Computed values

OFR2 predicts that CsC [Pnma, #62] has a calculated largest eigenvalue gap in the neighborhood of the Fermi level of 3.091 eV and a calculated energy separation between the highest filled and lowest empty states of 3.091 eV.
In experiments on undoped MgCu2SiS4 (Pmn21), the band gap is 3.2 eV (powder, UV/Vis/NIR diffuse reflectance). DFT-HSE06 predicts that Nb substituting for Cu in MgCu2SiS4 [Pmn21] (1 in 8) has a calculated largest eigenvalue gap in the neighborhood of the Fermi level of 1.197 eV, a calculated energy separation between the highest filled and lowest empty states of 1.197 eV, a net magnetic moment of the simulation cell (spin only) of 4 μB and a largest single-site spin moment (m_max) of 2.009 μB.
DFT-r2SCAN predicts that Al-site Ge (Ge(Al)) in H6AlO4I [C2/c, #15] (1 out of 4) (remark: doubtful) has a calculated largest eigenvalue gap in the neighborhood of the Fermi level of 1.807 eV.
DFT-HSE06 gives a neutral Li vacancy (site 2 of 2) in Cs2Li2ZrSe4 [C222] (36-atom cell) a calculated largest eigenvalue gap in the neighborhood of the Fermi level of 3.314 eV and a calculated energy separation between the highest filled and lowest empty states of 0.000 eV.
HSE06+SOC gives Ga-site Si (Si(Ga)) (site 2 of 3) in Ga3AlBAs5 [Cm, #8] (1 out of 15) (remark: doubtful: the cells may be in different spin or electronic states, so their differences needn't come from the stated change) a calculated largest eigenvalue gap in the neighborhood of the Fermi level of 0.929 eV.
DFT-HSE06 predicts that SnSi4 [Imm2, #44] has a calculated largest eigenvalue gap in the neighborhood of the Fermi level of 0.535 eV and a calculated energy separation between the highest filled and lowest empty states of 0.535 eV.
DFT-r2SCAN predicts that neutral interstitial Se (Se(i)) in AgCuIn2Se2Te2 [C2, #5] (32 atoms/cell) has a calculated largest eigenvalue gap in the neighborhood of the Fermi level of 0.372 eV and a calculated energy separation between the highest filled and lowest empty states of 0.372 eV.
Experimentally, AgAlO2 (β, cristobalite type) has a band gap of 2.95 eV. PBEsol+U predicts that AgAlO2 [P6_3/mmc, #194] has a calculated largest eigenvalue gap in the neighborhood of the Fermi level of 1.529 eV and a calculated energy separation between the highest filled and lowest empty states of 1.529 eV.